Computed values

In4P2AsSb (P-4m2) by PET-OMat-S (machine-learned potential) -> volume per atom 29.6 Å³/atom
Ni-Cd-Ga-Bi compound NiCdGa4Bi4 (C222), at 4.5 gigapascals by DFT-PBEsol -> volume per atom 22.3 Å³/atom
fresnoite (Ba2TiSi2O8) by MACE-MPA-0 (machine-learned potential) -> volume per atom 15.3 Å³/atom [measured: volume = 14.55 Å³/atom (diffraction)]
T2-MgAl2C2 (P-3m1) by PET-OMat-S (machine-learned potential) -> volume per atom 11.5 Å³/atom [measured: volume = 11.49 Å³/atom (298 K, diffraction)]
SiC (silicon carbide) (Cm) by DFT-PBE -> volume per atom 10.6 Å³/atom [measured: SiC (R3m): volume = 10.33 Å³/atom (diffraction)]
cubic perovskite BTO by DFT-PBE -> volume per atom 13.2 Å³/atom [measured: volume = 12.86 Å³/atom (diffraction)]
ordered Zr0.25Hf0.75O2 (P-4m2) by PET-MAD-S 1.6 (machine-learned potential) -> volume per atom 14.1 Å³/atom
Hf2ZrNbSe8 (P-3m1) by PBE+D3(BJ) -> volume per atom 23.3 Å³/atom